Simulation summary

PBEsol gives Na substituting for K in KB3H3 [Fm-3m] (1 in 8) a lattice parameter a of 8.638 Å, an average bond length at the dopant site (24 nearest neighbors) of 3.081 Å and a relative variation of the volume per atom of -2.209 %.
PBE predicts that cubic cadmium telluride has a lattice parameter a of 6.630 Å, a ρ of 5.471 g cm⁻³, a mean nearest-neighbour distance of 2.871 Å and a Te–neighbour distance averaged over the 4 closest atoms of 2.871 Å. As measured, it has a = 6.48 Å (zincblende, 300 K) and a density of 5.9 g/cm³ (298 K).
PBEsol predicts that L12 yttrium trialuminide has a lattice parameter a of 4.221 Å.
PBEsol predicts that triclinic TaCuAl10 intermetallic [P-1, no. 2] has a lattice parameter a of 4.981 Å, a b-axis length of 4.981 Å and a c of 9.240 Å.
PBE predicts that orthorhombic Ge2N2O [Cmc21, no. 36] has a lattice parameter a of 9.432 Å, a b-axis length of 5.839 Å, a c of 5.179 Å, a ρ of 4.408 g cm⁻³, a mean nearest-neighbour distance of 1.805 Å and a smallest interatomic separation of 1.781 Å. Experimentally, Ge2N2O (Cmc21) has a = 9.312, b = 5.755, c = 5.105 Å (time-of-flight neutron diffraction, on the paper's own axes).
PBE gives BaAl4 [I4/mmm] a lattice parameter a of 4.580 Å, a c of 11.33 Å, a ρ of 3.428 g cm⁻³, a mean nearest-neighbour distance of 2.872 Å and a smallest interatomic separation of 2.698 Å. Measurements on it find a = 4.54, c = 11.16 Å (body-centred tetragonal) and a density of 3.54 g/cm³ (X-ray density).
PBEsol gives zirconium carbosulfide MAX phase [P63/mmc, no. 194] a lattice parameter a of 3.386 Å, a c of 12.10 Å, a ρ of 6.262 g cm⁻³, a mean nearest-neighbour distance of 2.394 Å and a smallest interatomic separation of 2.307 Å. In experiments on it, a = 3.4, c = 12.13 Å (MAX phase) and the density is 6.2 g/cm³ (theoretical density from lattice parameters).
PBEsol predicts that a silicon dopant on a gallium site in trigonal scandium gallium nitride (Sc2GaN3) [P-3m1, no. 164] (1 in every 4 substituted) has a lattice parameter a of 3.092 Å, a c of 7.515 Å, an average bond length at the dopant site (6 nearest neighbors) of 2.017 Å and a relative variation of the volume per atom of -2.117 %.
PBE gives hexagonal Cs3OI [P63/mmc, no. 194] a lattice parameter a of 8.323 Å, a c of 7.340 Å, a ρ of 4.084 g cm⁻³, a mean nearest-neighbour distance of 3.120 Å and an I–neighbour distance averaged over the 12 closest atoms of 4.336 Å.
PBEsol predicts that hexagonal sodium cadmium phosphide (NaCdP) [P63mc, no. 186] has a lattice parameter a of 4.326 Å and a c of 9.296 Å.
r2SCAN predicts that Zn4Se3Te [P3m1] has a lattice parameter a of 4.082 Å and a c of 13.40 Å.
PBEsol predicts that tetragonal ordered Cd0.2Zn0.8Se [I-4m2, no. 119] has a lattice parameter a of 4.040 Å, a c of 28.78 Å, a ρ of 5.435 g cm⁻³, a mean nearest-neighbour distance of 2.464 Å and a smallest interatomic separation of 2.444 Å.
PBEsol gives monoclinic aluminum indium gallium arsenide (AlInGa4As6) [Cm, no. 8] a lattice parameter a of 7.021 Å, a b-axis length of 12.16 Å, a c of 7.021 Å, a ρ of 5.117 g cm⁻³, a mean nearest-neighbour distance of 2.461 Å and a cell angle beta (conventional cell) of 109.6 degrees.
PBE gives an indium dopant on a manganese site in tetragonal manganese thiochromite (MnCr2S4) [I41/amd, no. 141] (1 in every 4 substituted) a lattice parameter a of 7.155 Å, a c of 10.08 Å, an average bond length at the dopant site (4 nearest neighbors) of 2.489 Å and a relative variation of the volume per atom of 1.947 %.
rev-vdW-DF2 gives SnGeSSe [Pmn21] a lattice parameter a of 3.946 Å, a b-axis length of 11.22 Å and a c of 4.347 Å.
PBEsol gives an arsenic dopant on a germanium site (7-fold site) in orthorhombic Pt5NiGe3Si [Amm2, no. 38] (1 in every 9 substituted) a lattice parameter a of 7.354 Å, a b-axis length of 3.479 Å, a c of 11.94 Å, an average bond length at the dopant site (7 nearest neighbors) of 2.552 Å and a relative variation of the volume per atom of 0.261 %.
PBE predicts that an arsenic dopant on a germanium site in monoclinic ordered YAlGe0.5Si0.5 [C2/m, no. 12] (x_As = 16.7%) has a lattice parameter a of 15.48 Å, a b-axis length of 4.045 Å, a c of 10.38 Å, an average bond length at the dopant site (9 nearest neighbors) of 2.896 Å and a relative variation of the volume per atom of -0.039 %.
PBEsol gives wurtzite gallium phosphide a lattice parameter a of 3.831 Å and a c of 6.315 Å. In experiments on GaP (P63mc), a = 3.839, c = 6.34 Å (nanostructure, powder X-ray diffraction).
PBE gives tetragonal CoRh intermetallic [P4/mmm, no. 123] a lattice parameter a of 2.659 Å, a c of 10.68 Å, a ρ of 10.68 g cm⁻³, a mean nearest-neighbour distance of 2.543 Å and a smallest interatomic separation of 2.461 Å.
r2SCAN predicts that a zirconium dopant on a scandium site in rhombohedral scandium bismuth oxide (ScBiO3) [R3c, no. 161] (1 in every 6 substituted) has a lattice parameter a of 5.791 Å, a c of 14.44 Å, an average bond length at the dopant site (6 nearest neighbors) of 2.113 Å and a relative variation of the volume per atom of 1.256 %.
PBEsol predicts that tetragonal strontium titanate (SrTiO3) [P4mm, no. 99] (-0.8% biaxial strain in the (001) plane) has a lattice parameter a of 3.858 Å and a c of 3.935 Å.
r2SCAN gives orthorhombic cadmium antimonide (CdSb) [Pbca, no. 61] a lattice parameter a of 6.544 Å, a b-axis length of 8.330 Å, a c of 8.634 Å, a ρ of 6.611 g cm⁻³, a mean nearest-neighbour distance of 2.828 Å and a smallest interatomic separation of 2.827 Å. When CdSb (Pbca) is measured, a = 6.471 Å (286 K, on the paper's own axes) and the density is 6.92 g/cm³ (orthorhombic).
PBEsol predicts that Pb2HfZrO6 [Pmm2] has a lattice parameter a of 4.109 Å, a b-axis length of 8.221 Å, a c of 4.226 Å, a ρ of 9.074 g cm⁻³, a mean nearest-neighbour distance of 2.130 Å and a Zr–neighbour distance averaged over the 6 closest atoms of 2.093 Å.
r2SCAN gives alpha-PbO2-type germanium dioxide a lattice parameter a of 4.318 Å, a b-axis length of 5.332 Å and a c of 4.780 Å.